Calculated properties

Ta7TiC8 (Pmmm); DFT-PBE; V/N 11.1 A^3/atom
NiIrGe (P4/nmm); SevenNet-l3i5 (machine-learned potential); VRH shear modulus G 35.65 GPa; modulus of elasticity (Hill average) 102.2 GPa; C11 300.6 GPa; C12 244.5 GPa; C13 201.2 GPa; C33 403.6 GPa
β-NaFeO2-type ZnGeN2, ε_biax = +3% in the (001) plane; DFT-PBEsol; lattice parameter a 5.623 angstrom; cell parameter along the b axis 6.613 angstrom; unit-cell edge length c 5.118 angstrom; mass density 5.795 g/cm³; mean distance to the closest neighbouring atom 1.929 angstrom; minimum distance from Zn to its nearest neighbors 2.042 angstrom [measured: ZnGeN2 (ordered orthorhombic, wurtzite-derived, Pna21): a = 6.45, b = 5.462, c = 5.193 Å (powder X-ray diffraction, on the paper's own axes)]
MoS2, two-dimensional crystal, uniaxially strained by +3% along a shortest lattice vector, transverse dimensions unchanged; non-SCC DFTB+LJ (tight binding) (remark: without LO-TO splitting); highest optical phonon frequency at Γ 713 1/cm
WZ AlAs; LDA+SOC; calculated smallest valence-to-conduction band gap at the same k-point 1.569 eV [measured: AlAs (F-43m): smallest direct gap = 3.13 eV]
Co5Pd3Si2Ge2 (Pmm2); DFT-r2SCAN; net spin moment 0.26 μB per atom
Fe2AuGe2 (Pmma); DFT-PBE; lattice parameter a 5.308 angstrom; cell parameter along the b axis 4.096 angstrom; unit-cell edge length c 6.938 angstrom
Ni6BSi2 (P-62m), ε_biax = +1.6% in the (10-10) plane; DFT (LDA); V/N 9.9 A^3/atom [measured: unstrained Ni6BSi2 (P-62m): volume = 10.38 Å³/atom (diffraction)]
Na4IrO4 (I4/m), at a pressure of 5 GPa; DFT-PBEsol (remark: without LO-TO splitting); highest optical phonon frequency at Γ 732 1/cm
ZnSnN2 (R-3m), with the lattice vectors of ZnGeN2; DFT-PBEsol; effective mass of electrons 0.30 m0
Ta2TiC3 (C2/m); DFT-PBEsol; minimum distance from C to its nearest neighbors 2.163 angstrom; maximum first-shell C–neighbour separation r_max 2.225 angstrom
Na3YBr6 (Fm-3m); DFT-PBE (remark: doubtful: it includes the strain energy of another functional's geometry); enthalpy of formation -1.66 eV per atom
NaPt2S3 (R-3m); PET-OMAD-S (machine-learned potential); C44 8.83 GPa; ν_VRH 0.301; longitudinal acoustic velocity (polycrystalline average) 2.894 km/s; v_t (polycrystal) 1.545 km/s; elastic Debye temperature θ_D 188.7 K
Hf3Si3N8 (C2); MACE-MPA-0 (machine-learned potential); bulk modulus 167 GPa
pyrochlore Pb2Ta2O7 (Fd-3m); PW91+U; V/N 14.3 A^3/atom
LiBiO3 (R-3c); MACE-MPA-0 (machine-learned potential); VRH shear modulus G 50.51 GPa; modulus of elasticity (Hill average) 130.6 GPa; C11 180.3 GPa; C12 76.77 GPa; C13 70.52 GPa; C33 153.0 GPa
GaAl2AsSb2 (Imm2), at 1.5 GPa; DFT-PBEsol; maximum first-shell Sb–neighbour separation r_max 2.650 angstrom; change in cell volume -2.428 %
FeNiO2 (Fd-3m); DFT-PBE (remark: not the ground state; doubtful); DOS within ~0.4 eV of E_F 0.857 states/eV per atom; spin polarization near E_F -82.63 %; maximum local spin moment 3.685 μ_B; energy difference ΔE with respect to the R-3m ordered configuration -67.97 meV/atom
YTlO3 (R32); MACE-MPA-0 (machine-learned potential); C44 33.70 GPa
TlP (Pm-3m); DFT (LDA); V/N 21.4 A^3/atom
AgGaSiO4 (I212121), at a pressure of 3 GPa; DFT (LDA); effective mass of electrons 0.37 m0
CsAu3Se2 (P-3m1); DFT-r2SCAN; minimum optical phonon frequency ω_min at the Γ point (imaginary modes negative) 35.02 1/cm
MoSSe (P63mc); DFT (LDA); V/N 18.0 A^3/atom
InAlN2 (P3m1); optB88-vdW; elastic Debye temperature θ_D 528.3 K
CdHgZn2Te4 (R3m), +1.5% biaxial strain in the (0001) plane; DFT-PBEsol (remark: doubtful: the gap is so narrow that the bands may be inverted); effective mass of electrons 0.02 m0
Na2SrSnO4 (P-6m2), -0.8% uniaxial strain along [0001]; GW (G0W0 from PBE); calculated energy gap 1.83 eV
B1 LaTe; PET-MAD-S 1.6 (machine-learned potential); C11 142.0 GPa; C12 17.77 GPa; C44 -0.48 GPa
ilmenite-type MnTiO3, uniaxially strained by -1% along [0001]; rigid-ion Morse (force field); E_strained − E_unstrained 0.706 meV/atom; uniaxial stress (tension positive) -2.017 GPa
CdHg3SeTe3 (P4/mmm); DFT-PBEsol; lattice parameter a 5.939 angstrom; unit-cell edge length c 5.919 angstrom; mass density 9.353 g/cm³; mean distance to the closest neighbouring atom 2.959 angstrom
TiTaAl2 (Pmmm); DFT-PBEsol; lattice parameter a 2.814 angstrom; cell parameter along the b axis 4.062 angstrom; unit-cell edge length c 5.615 angstrom; mass density 7.317 g/cm³; mean distance to the closest neighbouring atom 2.798 angstrom
InB3N3P (Pmm2); PBE+D3(BJ); calculated smallest valence-to-conduction band gap at the same k-point 0.216 eV
TiC (P63mc); DFT-PBE; mass density 4.446 g/cm³; mean distance to the closest neighbouring atom 2.038 angstrom; lattice parameter a 3.158 angstrom; unit-cell edge length c 15.54 angstrom; ⟨d⟩ from the Ti site to its 4 NNs 2.109 angstrom [measured: TiC (Fm-3m): density = 4.9 g/cm³ (fibre)]